At the PBE+U level, orthorhombic CrF₇Li₂Zn [Ima2] shows a cell volume per atom of 12.6 Å³ per atom. According to CHGNet 0.3.0 (machine-learned potential), hexagonal magnesium sulfide [P6₃mc] has a cell volume per atom of 23.1 Å³ per atom. In experiments on MgS (Fm-3m), the volume is 17.61 Å³/atom (diffraction).